Simulation summary

[HSE06 (relaxed in HSE06)] substitutional N at the O site in a-InGaZnO with In:Ga:Zn = 2:1:1, on a fourfold-coordinated O site with Zn (1.99, 2.02 Å) and In (2.15, 2.17 Å) neighbors in the defect-free host (remark: a learned potential made the glass; not checked against measurements, and a related check on crystals missed; the RPA puts such levels lower in energy; one site in one model): transition level below conduction band (+1/-1) = 1.23 eV
[LAK ΔSCF on r2SCAN geometries] monoclinic HfO2(010) between Mo(110) electrodes with 5.6 more O per nm², O atom (bonded to 4 Hf at 2.12 to 2.40 Å; 2.2 Å from the defect's centre; 4.0 Å into the monoclinic HfO2(010) from the electrode's outer plane) at an O vacancy (1.9 Å into the monoclinic HfO2(010) from the electrode's outer plane) in a stack (remark: atoms' shifts narrowly missed their lab check; one small model of the interface): core-level O 1s binding-energy shift (relative to the same atom without the defect) = 0.13 eV
[CCSD(T)//ωB97X-D3(BJ)] the gas-phase dissociative ionization e⁻ + CoCl(NH2) → Co(NH2)⁺ + Cl + 2 e⁻ (remark: not checked against measurements): thermochemical threshold energy at 0 K = 11.85 eV
[r2SCAN+rVV10] clean Si(001)-(2×1) with one C atom in the nearest equivalent top-layer site not bonded to the reaction site, reaction SiH3CH3(g) → SiH2CH3* + H* (dissociative adsorption) at the two atoms of one dimer (bare Si and bare Si), periodic surface cell, 2.36 nm² (remark: not checked against measurements): adsorption energy before reaction (negative if bound) = -0.58 eV, reaction energy (from the separated reactants to the product) = -2.37 eV
[r2SCAN meta-GGA] Cl on O's site in amorphous In-Zn oxide (In:Zn = 1:5), at an O site originally bonded to Zn at 2.00 Å, Zn at 2.11 Å, In at 2.15 Å, In at 2.21 Å (remark: a learned potential made the glass; not checked against measurements; one site in one model): reaction energy of filling the O vacancy (negative if favourable) (from ½Cl2, charge 0 when empty and +1 when filled, Fermi level at the conduction band minimum) = -2.62 eV, reaction energy of filling the O vacancy (negative if favourable) (from ½Cl2, charge +2 when empty and +1 when filled, Fermi level at the conduction band minimum) = -1.75 eV
[r2SCAN on r2SCAN+rVV10 geometries] porous organosilicate glass (SiCOH) with two methyl groups to three Si (modelled as Si27C18O45H54), reaction Si-CH3 + H2O → Si-OH + CH4 of one molecule with one Si-CH3 bond, at one 1.84 Å bond picked for a low product, with the attacked Si bonded to 3 O and 1 C, and the leaving C to 3 H and 1 Si at angles of 110°, 111° and 111° to the bond (remark: not checked against measurements; the glass is a bond-switching model): energy of the molecule beside the bond before it reacts (relative to the free gas and the empty glass) = -0.11 eV
[r2SCAN-D4//ωB97X-D3(BJ)] gaseous ZnEt2(NCMe), name: (acetonitrile)diethylzinc (remark: not checked against measurements): vertical ionization energy = 7.44 eV, adiabatic ionization energy = 6.70 eV
[LAK ΔSCF on r2SCAN geometries] a-InGaO (In:Ga = 1:1), O atom (neighbours Ga at 1.93 Å (which has 5 O), In at 2.18 Å (6 O), In at 2.19 Å (7 O), In at 2.36 Å (6 O); 2.48 Å from the defect) at interstitial H (charge -1; as H on metal; nearest metals Ga at 1.7 Å, In at 2.0 Å, Ga at 2.7 Å, In at 3.3 Å and In at 3.3 Å) (remark: not checked against measurements; a learned potential made the glass; usually not the lowest form at this charge; without the cell's charged background, about 0.2 eV higher per unit of positive charge): core-level O 1s binding-energy shift (relative to its element's mean in the defect-free film) = -0.81 eV
[r2SCAN meta-GGA] bromine-terminated silicon (100) in the 2×1 reconstruction (one Br at each end of every dimer), one impact of a neutral 50 eV Ar atom, incident at 75° from the normal, on a line that passes 1.68 Å from Br 2.1 Å above the top and 0.29 Å from Br 2.1 Å above the top, slab at 0 K, at the moment of the greatest force on the projectile (remark: not checked against measurements; one trajectory, not a mean): potential energy (relative to the slab at rest and the projectile far away) = 4.67 eV
[HSE06 + Boltzmann transport with a constant mean free path] Ba in Cmcm, r2SCAN structure, axes a < c < b (remark: the same calculation in r2SCAN missed its lab check; the structure isn't fully relaxed; the lattice has imaginary phonons at 295 K in one or more functionals): apparent carrier density from the size of the mean Hall coefficient at 295 K = 0.395 ×10²² cm⁻³, Hall mobility at 295 K per nm of mean free path = 4.30 cm²/(V s)
[r2SCAN+rVV10] HNMe2 adsorbed on bare TiN(111), ending in Ti, coverage 1.08 per nm², intact (remark: the slab's magnetism is unchecked; the slab's magnetism is probably much exaggerated; at best metastable, as a reacted form is lower in r2SCAN+rVV10): deformation energy of the surface = 0.06 eV, deformation energy of the adsorbate = 0.03 eV, interaction energy of the deformed adsorbate and surface = -1.40 eV, nonlocal dispersion term of the adsorption energy = -0.30 eV
[r2SCAN-D4//ωB97X-D3(BJ)] gas-phase dissociative electron attachment e⁻ + InMe3(OH2) → InMe2(OH2) + CH3⁻ (remark: not checked against measurements): thermochemical threshold energy at 0 K = 2.64 eV
[PBEsol on HSE06 geometries] InGaZnO4 in P2/m, P on O's site, Ga and Zn ordered in rows, charge 0, spin 1/2, on the O site with 2 Ga and 2 Zn at a mean 2.03 Å, about Cs symmetry, nucleus: O with 1 Zn at 1.97 Å and 3 In at 2.15 to 2.17 Å, 3.03 Å from the atom with the most spin (remark: this charge is never the stable one): isotropic ¹⁷O hyperfine coupling a = -27.0 MHz, axial ¹⁷O hyperfine coupling b (A∥ = a + 2b) = -7.49 MHz, quadrupole coupling eQVzz/h of ¹⁷O = 0.98 MHz, net spin on the atom (in its Voronoi cell) = 0.052 electrons
[DFT-LDA] Lu,Nb-codoped polar orthorhombic HfO2 (Pca2₁) with 12.5% Lu and 12.5% Nb on the cation sites, mechanically free, single SQS configuration Hf24Lu4Nb4O64, uniform polarization flip, spacer layers turn polar and polar layers turn into spacers (remark: not checked against measurements; another path to the same state is lower): switching barrier = 117.4 meV per formula unit
[HSE06-D3(BJ)//r2SCAN+rVV10] β-ZrF4(100), reaction Zr* + 4 F* + CF3COOH(g) → Zr vacancy + ZrF3(CF3COO)(g) + HF(g) at a top Zr atom (originally bonded to 6 F), 1.54 nm² cell (remark: r2SCAN+rVV10 missed its lab check on which materials etch): overall reaction energy per atom removed = 3.38 eV
[PBE0-D3(BJ)] gas-phase reaction ZnMe(iPr) → ZnMe + iPr (remark: the same calculation in ωB97M-V missed its lab check): bond dissociation enthalpy at 298 K = 244.2 kJ/mol, reaction entropy at 298 K and 1 bar = 168 J/(mol K)
[RPBE] Σ49 (853)[-111] symmetric tilt grain boundary in bcc Mo (remark: not checked against measurements): work of separation = 3.89 J/m²
[LC-ωPBE-D3(BJ)/SMD//B3LYP-D4] Ge-Ge bond breaking by H3PO4 in aqueous germanium etching (cluster model Ge(GeH3)(OH)2-GeH3), 3 extra explicit H2O, [etchant] = 1 M, associative pathway (remark: this method missed its lab check; ωB97M-V's barriers for Ge and SiGe are far above those from measured etch rates): Gibbs energy barrier at 25 °C (largest rise from the reactants or any minimum reached first) = 156.0 kJ/mol, log10 of the Eyring rate per bond in s⁻¹ (25 °C, 1 mol/L of etchant) = -14.5
[RPBE] B2 MgRh: lattice constant a = 3.1528 Å; vs measured: a = 3.099 Å (X-ray powder diffraction)
[RPBE on r2SCAN geometries] W-site Pt in amorphous W2N, site average (remark: not checked against measurements; a learned potential made the glass; some hops end in hardly any well; some hops differ from the host atom's; sites were chosen for an easy hop of the host's atom): activation energy of the vacancy hop relative to W's own (barrier difference less binding) = -0.61 eV
[PBE0-D3(BJ)] gaseous Pd(iPr-fmd)2, iPr-fmd: N,N'-diisopropylformamidinato: shortest Pd-N distance (centre to ligand) = 2.044 Å, longest Pd-N distance (centre to ligand) = 2.076 Å, intrinsic atomic orbital charge on the central Pd = 0.66 e, Bader charge on the central Pd = 0.74 e
[r2SCAN meta-GGA] bixbyite In2O3 in Ia-3, Cl on O's site, charge +1 (remark: such values missed their lab check): initial-state O 1s binding-energy shift from the perfect crystal (one atom 2.7 Å from the defect's centre) = 0.24 eV, initial-state O 1s binding-energy shift from the perfect crystal (one atom 2.8 Å from the defect's centre) = 0.47 eV, initial-state O 1s binding-energy shift from the perfect crystal (one atom 2.9 Å from the defect's centre) = 0.49 eV, initial-state O 1s binding-energy shift from the perfect crystal (mean over 2 atoms 3.0 Å from the defect's centre) = 0.53 eV, initial-state O 1s binding-energy shift from the perfect crystal (one atom 3.1 Å from the defect's centre, the lower in value of 2 sorts there) = 0.31 eV, initial-state O 1s binding-energy shift from the perfect crystal (one atom 3.1 Å from the defect's centre, the higher in value of 2 sorts there) = 0.40 eV
[rev-vdW-DF2] dicobalt hexacarbonyl tert-butylacetylene adsorbed on bare W(110), coverage 0.67 per nm², intact (remark: the same calculation in r2SCAN+rVV10 missed its lab check; partly dissociated, with a bond stretched by over 18%): adsorption energy (negative if bound) = -7.79 eV
[r2SCAN+rVV10] wurtzite GaN co-doped with Mg (4.17% of cation sites) and Hf (4.17% of cation sites), zero stress, single Ga44Mg2Hf2N48 SQS, homogeneous polarization switching via the nonpolar h-BN-like phase (remark: not checked against measurements): switching barrier = 416.8 meV per formula unit, energy of the reversed state relative to the start, with the dopants left in place = 0.9 meV per formula unit, spontaneous polarization (half the charge switched along c) = 131.2 μC/cm²